PET-MAD-S 1.6 (machine-learned potential) gives tetragonal ScPt₅Si (P4/mmm, No. 123) a volume of 15.7 Å³ per atom.
DFT (PBEsol) predicts that tetragonal InAl₂P₃ (I4̄m2, No. 119) (at 2 GPa) has a volume of 21.5 Å³ per atom.
DFT (LDA) predicts that Cd2STe (P-4m2) (+1.2% uniaxial strain along [100]) has a volume of 28.4 Å³ per atom.
r2SCAN-L gives L12 ZrPt3 (Pm-3m) a volume of 16.6 Å³ per atom. Experiment gives it a volume of 15.88 Å³/atom (diffraction).